1. Sr2GeO4 in P21/c, In substituting for Sr (8-fold site), 1 in 8: hybrid DFT (HSE06) unit-cell edge length a 5.888 Å, b lattice parameter 7.225 Å, lattice constant c 11.19 Å, mean distance between the dopant and its 8 nearest neighbours 2.676 Å, relative change in volume per atom 1.028 %
2. Mn2NbZr in Fm-3m, tantalum substituting for niobium (TaNb), 1 of 8 replaced: DFT (r2SCAN) unit-cell edge length a 6.227 Å, mean distance between the dopant and its 8 nearest neighbours 2.693 Å, relative change in volume per atom -0.085 %
3. IrMoZrHf in F-43m: DFT (r2SCAN) unit-cell edge length a 6.563 Å
4. Ga4YLa3 in P4/mmm: DFT (r2SCAN) unit-cell edge length a 3.710 Å, lattice constant c 14.96 Å
5. wurtzite InSb in P63mc, Cd substituting for In, 4.17% Cd: DFT (r2SCAN) unit-cell edge length a 4.616 Å, lattice constant c 7.608 Å, mean distance between the dopant and its 4 nearest neighbours 2.809 Å, relative change in volume per atom -0.334 %
6. CsAuSe3 in C2/c: hybrid DFT (HSE06) unit-cell edge length a 6.683 Å, b lattice parameter 14.01 Å, lattice constant c 7.893 Å, crystallographic density Dx 5.385 g/cm^3, mean nearest-neighbour (NN) spacing 2.637 Å, conventional-cell β 108.9 degrees [measured: a = 6.466, b = 13.75, c = 7.624 Å (single crystal, single-crystal X-ray diffraction, on the paper's own axes)]
7. L12 Rh3Ta in Pm-3m, molybdenum substituting for rhodium (MoRh), 1 of 24 replaced: DFT (r2SCAN) unit-cell edge length a 3.872 Å, mean distance between the dopant and its 12 nearest neighbours 2.746 Å, relative change in volume per atom 0.605 %
8. AuSnSbTe3 in P21/m, Br substituting for Te (next to 3 Au, 1 Sb and 2 Sn), 1 in 12: DFT (PBEsol) unit-cell edge length a 8.472 Å, b lattice parameter 4.260 Å, lattice constant c 9.673 Å, mean distance between the dopant and its 6 nearest neighbours 3.446 Å, relative change in volume per atom -0.395 %
9. Cu2CoRu in P4/mmm: DFT (r2SCAN) unit-cell edge length a 2.518 Å, lattice constant c 7.663 Å
10. AuSrO2 in C2/m: hybrid DFT (HSE06) unit-cell edge length a 7.072 Å, b lattice parameter 9.863 Å, lattice constant c 3.635 Å
11. cerium disulfide in P4/nmm, iodine substituting for sulfur (IS) (8-fold site), 1 of 16 replaced: DFT (PBEsol) unit-cell edge length a 4.057 Å, lattice constant c 7.609 Å, mean distance between the dopant and its 8 nearest neighbours 2.978 Å, relative change in volume per atom 3.613 %
12. Ni2PdCo in P-6m2: DFT (PBEsol) unit-cell edge length a 2.566 Å, lattice constant c 8.173 Å, crystallographic density Dx 10.07 g/cm^3, mean nearest-neighbour (NN) spacing 2.452 Å, shortest interatomic distance d_min 2.415 Å
13. germanium disulfide in Fdd2: hybrid DFT (HSE06) unit-cell edge length a 10.95 Å, b lattice parameter 22.79 Å [measured: a = 11.66, b = 22.34, c = 6.86 Å (diffraction, on the paper's own axes)]
14. Cu5Ag in Amm2: DFT (r2SCAN) unit-cell edge length a 4.240 Å, b lattice parameter 2.618 Å, lattice constant c 13.52 Å, crystallographic density Dx 9.418 g/cm^3, mean nearest-neighbour (NN) spacing 2.521 Å, shortest interatomic distance d_min 2.469 Å
15. In2Ga2STe5 in Cm: hybrid DFT (HSE06) unit-cell edge length a 14.13 Å, b lattice parameter 4.201 Å, lattice constant c 12.27 Å, crystallographic density Dx 5.209 g/cm^3, mean nearest-neighbour (NN) spacing 2.600 Å, conventional-cell β 114.6 degrees
16. ZnNi3Ca2Si4 in P-4m2: DFT (r2SCAN) unit-cell edge length a 3.986 Å, lattice constant c 9.721 Å
17. Cd3Hg3SeTe5 in P3m1, Zn substituting for Hg (next to 1 Se and 3 Te), 11.1% Zn: DFT (r2SCAN) unit-cell edge length a 4.576 Å, lattice constant c 22.51 Å, mean distance between the dopant and its 4 nearest neighbours 2.620 Å, relative change in volume per atom -1.341 %
18. Sr10Si10O in C2/m, barium substituting for strontium (BaSr) (14-fold site), 1 of 20 replaced: DFT (r2SCAN) unit-cell edge length a 18.55 Å, b lattice parameter 12.91 Å, lattice constant c 4.873 Å, mean distance between the dopant and its 2 nearest neighbours 2.504 Å, relative change in volume per atom 1.105 %
19. Nb6C5N in P-31m: DFT (r2SCAN) unit-cell edge length a 5.354 Å, lattice constant c 5.370 Å, crystallographic density Dx 7.865 g/cm^3, mean nearest-neighbour (NN) spacing 2.227 Å, shortest interatomic distance d_min 2.221 Å
20. Mg2SiO4 in Cmc21, Au substituting for Si, 1 in 10: hybrid DFT (HSE06) unit-cell edge length a 2.797 Å, b lattice parameter 9.441 Å, lattice constant c 9.394 Å, mean distance between the dopant and its 6 nearest neighbours 2.058 Å, relative change in volume per atom 2.503 %
21. Al3Ir2La in P6/mmm: DFT (r2SCAN) unit-cell edge length a 5.522 Å, lattice constant c 4.103 Å
22. ZnAg2GeSe4 in Fmm2: DFT (r2SCAN) unit-cell edge length a 7.964 Å, b lattice parameter 7.967 Å, lattice constant c 12.53 Å, crystallographic density Dx 5.596 g/cm^3, mean nearest-neighbour (NN) spacing 2.465 Å, mean interatomic distance between silver and its 4 nearest neighbouring atoms 2.633 Å
23. LaYCd6 in P4/mmm: DFT (r2SCAN) unit-cell edge length a 5.105 Å, lattice constant c 7.320 Å, crystallographic density Dx 7.855 g/cm^3, mean nearest-neighbour (NN) spacing 3.118 Å, mean interatomic distance between cadmium and its 8 nearest neighbouring atoms 3.141 Å
24. Zr2Cr3Si in P63/mmc: DFT (r2SCAN) unit-cell edge length a 4.964 Å, lattice constant c 8.375 Å
25. M-type gadolinium tantalate, fluorine substituting for oxygen (FO) (4-fold site), x_F = 12.5%: DFT (PBEsol) unit-cell edge length a 6.945 Å, b lattice parameter 11.10 Å, lattice constant c 5.102 Å, average distance from the dopant site to its nearest neighbor 2.131 Å, relative change in volume per atom 2.553 %
26. anti-rutile dititanium nitride, cerium substituting for titanium (CeTi), x_Ce = 12.5%: DFT (r2SCAN) unit-cell edge length a 5.085 Å, lattice constant c 3.101 Å, mean distance between the dopant and its 3 nearest neighbours 2.355 Å, relative change in volume per atom 8.786 %
27. ordered Mg0.75Zn0.25O in P-43m, phosphorus substituting for oxygen (PO), 1 of 16 replaced: DFT (r2SCAN) unit-cell edge length a 4.626 Å, mean distance between the dopant and its 4 nearest neighbours 2.362 Å, relative change in volume per atom 4.707 %
28. AgP3O8 in C2/m, platinum substituting for silver (PtAg), 1 of 4 replaced: hybrid DFT (HSE06) unit-cell edge length a 7.727 Å, b lattice parameter 4.816 Å, lattice constant c 8.464 Å, mean distance between the dopant and its 2 nearest neighbours 2.055 Å, relative change in volume per atom 1.997 %
29. Ga2Mo2Ti in P4/mbm: DFT (r2SCAN) unit-cell edge length a 6.691 Å, lattice constant c 3.421 Å, crystallographic density Dx 8.224 g/cm^3, mean nearest-neighbour (NN) spacing 2.512 Å, shortest interatomic distance d_min 2.426 Å
30. NiCoY2B2N2 in P-4m2, zinc substituting for cobalt (ZnCo), 1 of 4 replaced: DFT (r2SCAN) unit-cell edge length a 3.474 Å, lattice constant c 7.555 Å, mean distance between the dopant and its 4 nearest neighbours 2.232 Å, relative change in volume per atom 1.381 %
31. AgLaMg2 in F-43m, aluminum substituting for magnesium (AlMg) (next to 4 Ag and 4 Mg), 1 of 16 replaced: DFT (r2SCAN) unit-cell edge length a 7.295 Å, mean distance between the dopant and its 8 nearest neighbours 3.142 Å, relative change in volume per atom -1.126 %
32. Co7Y3Si2 in C2/m, gallium substituting for silicon (GaSi), 1 of 6 replaced: DFT (r2SCAN) unit-cell edge length a 8.879 Å, b lattice parameter 5.127 Å, lattice constant c 8.263 Å, mean distance between the dopant and its 6 nearest neighbours 2.424 Å, relative change in volume per atom 0.717 %